Compound, Symmetry, Functional, V/N [A^3/atom], experiment
TaTe4, "P4/mcc, no. 124", optB86b-vdW, 29.5, TaTe4 (P4cc): volume 28.89 Å³/atom (diffraction)
Heusler Ni2ZrAl, -, r2SCAN, 14.1, -
LaYCF, "R-3m, no. 166", r2SCAN, 19.7, -
Ba2CdAs2, "Ibam, no. 72", r²SCAN+rVV10, 32.3, "Ba2CdAs2 (Cmc21): volume 32.18 Å³/atom (150 K, diffraction)"